## α-B (No. 166), -2.4% biaxial strain in the (10-10) plane
DFT (PBEsol) results
unit-cell parameter c: 12.21 angstrom
density ρ: 2.611 g cm⁻³
average distance from each atom to its closest neighbor: 1.696 angstrom
smallest first-neighbour distance of boron: 1.633 angstrom
longest B–X distance (X = first-shell neighbor): 1.994 angstrom
(101̄0) out-of-plane strain: 0.786 %
experiment: unstrained B (α-rhombohedral, R-3m): a = 4.908, c = 12.567 Å (hexagonal axes); unstrained B (β-rhombohedral, R-3m): density = 2.33 g/cm³

## In2Al5 (R-3m), -1.2% uniaxial strain along [11-20]
DFT (PBE) results
unit-cell parameter c: 51.33 angstrom
density ρ: 4.356 g cm⁻³
average distance from each atom to its closest neighbor: 2.871 angstrom
smallest first-neighbour distance of indium: 3.014 angstrom
longest In–X distance (X = first-shell neighbor): 3.275 angstrom
strain averaged over the two transverse directions: 0.731 %

## Mo3InTe3 (P63/m), +1% biaxial strain in the (11-20) plane
DFT (PBEsol) results
unit-cell parameter c: 4.609 angstrom
density ρ: 7.518 g cm⁻³
average distance from each atom to its closest neighbor: 2.822 angstrom
smallest first-neighbour distance of tellurium: 2.789 angstrom
longest Te–X distance (X = first-shell neighbor): 2.870 angstrom
(112̄0) out-of-plane strain: -0.913 %
experiment: unstrained Mo3InTe3 (Tl2Mo6Se6 type, P63/m): a = 9.326, c = 4.59 Å (powder, X-ray diffraction)

## α-Rh₂O₃, +1.5% biaxial strain in the (10-10) plane
DFT (PBE) results
unit-cell parameter c: 14.25 angstrom
density ρ: 7.626 g cm⁻³
average distance from each atom to its closest neighbor: 2.058 angstrom
smallest first-neighbour distance of oxygen: 2.058 angstrom
longest O–X distance (X = first-shell neighbor): 2.102 angstrom
(101̄0) out-of-plane strain: -1.507 %
experiment: unstrained Rh2O3 (corundum, low-temperature modification, R-3c): a = 5.108, c = 13.87 Å; unstrained Rh2O3 (rhombohedral, R-3c): density = 8.2 g/cm³

## tetragonal NbHfPb₂O₆ (No. 123), +2.25% biaxial strain in the (100) plane
DFT (PBEsol) results
unit-cell parameter c: 8.329 angstrom
density ρ: 9.300 g cm⁻³
average distance from each atom to its closest neighbor: 2.207 angstrom
smallest first-neighbour distance of hafnium: 2.011 angstrom
longest Hf–X distance (X = first-shell neighbor): 2.123 angstrom
(100) out-of-plane strain: -1.273 %

## rhombohedral ZnGaInO₄ (No. 160), +0.5% uniaxial strain along [11-20]
DFT (PBE) results
unit-cell parameter c: 26.11 angstrom
density ρ: 6.104 g cm⁻³
average distance from each atom to its closest neighbor: 2.011 angstrom
smallest first-neighbour distance of indium: 2.215 angstrom
longest In–X distance (X = first-shell neighbor): 2.226 angstrom
strain averaged over the two transverse directions: -0.171 %
experiment: ZnGaInO4 (R-3m): density = 6.1 g/cm³ (single crystal, epitaxial film, X-ray reflectivity)

## rhombohedral AlBiO₃ (No. 148), at 4.5 GPa
DFT (PBEsol) results
remark: doubtful
unit-cell parameter c: 17.47 angstrom

## YSc2N3 (P-3m1), -1% biaxial strain in the (10-10) plane
DFT (PBEsol) results
unit-cell parameter c: 7.894 angstrom
density ρ: 5.083 g cm⁻³
average distance from each atom to its closest neighbor: 2.269 angstrom
smallest first-neighbour distance of yttrium: 2.351 angstrom
longest Y–X distance (X = first-shell neighbor): 2.362 angstrom
(101̄0) out-of-plane strain: 0.519 %

## tetragonal ZrHf₃O₈ (No. 115), -1% biaxial strain in the (100) plane
DFT (PBE) results
unit-cell parameter c: 10.40 angstrom
density ρ: 9.284 g cm⁻³
average distance from each atom to its closest neighbor: 2.074 angstrom
smallest first-neighbour distance of oxygen: 2.067 angstrom
longest O–X distance (X = first-shell neighbor): 2.090 angstrom
(100) out-of-plane strain: 0.803 %

## LiPrTl2 (R-3m), -1.2% biaxial strain in the (10-10) plane
DFT (PBE) results
unit-cell parameter c: 12.82 angstrom
density ρ: 8.871 g cm⁻³
average distance from each atom to its closest neighbor: 3.196 angstrom
smallest first-neighbour distance of lithium: 3.186 angstrom
longest Li–X distance (X = first-shell neighbor): 3.301 angstrom
(101̄0) out-of-plane strain: 0.731 %

## Fe2Co3Ga (P4/mmm), -1.5% biaxial strain in the (100) plane
DFT (PBEsol) results
unit-cell parameter c: 8.252 angstrom
density ρ: 8.992 g cm⁻³
average distance from each atom to its closest neighbor: 2.417 angstrom
smallest first-neighbour distance of gallium: 2.461 angstrom
longest Ga–X distance (X = first-shell neighbor): 2.461 angstrom
(100) out-of-plane strain: 1.929 %

## tetragonal In₂Ba₃O₆ (No. 139), -2.4% biaxial strain in the (100) plane
DFT (PBEsol) results
remark: doubtful
unit-cell parameter c: 21.11 angstrom
smallest first-neighbour distance of barium: 2.511 angstrom
experiment: unstrained In2Ba3O6 (I4/mmm): a = 4.187, c = 21.704 Å (diffraction)

## tetragonal Al₄W (No. 87), +2.4% biaxial strain in the (100) plane
DFT (PBE) results
unit-cell parameter c: 3.672 angstrom

## AgO4I (I-42m)
PBE+D3(BJ) results
remark: doubtful
unit-cell parameter c: 7.113 angstrom
average distance from each atom to its closest neighbor: 1.912 angstrom
smallest first-neighbour distance of iodine: 1.808 angstrom
longest I–X distance (X = first-shell neighbor): 1.808 angstrom

## InPb4Te5 (I4/mmm), -2% uniaxial strain along [100]
r2SCAN meta-GGA results
unit-cell parameter c: 32.53 angstrom
density ρ: 7.765 g cm⁻³
average distance from each atom to its closest neighbor: 3.216 angstrom
smallest first-neighbour distance of lead: 3.226 angstrom
longest Pb–X distance (X = first-shell neighbor): 3.283 angstrom
strain averaged over the two transverse directions: 0.627 %

## CuPt-ordered GaInSb₂, -2% biaxial strain in the (11-20) plane
DFT (PBEsol) results
unit-cell parameter c: 21.50 angstrom
density ρ: 5.774 g cm⁻³
average distance from each atom to its closest neighbor: 2.662 angstrom
smallest first-neighbour distance of antimony: 2.616 angstrom
longest Sb–X distance (X = first-shell neighbor): 2.783 angstrom
(112̄0) out-of-plane strain: 1.502 %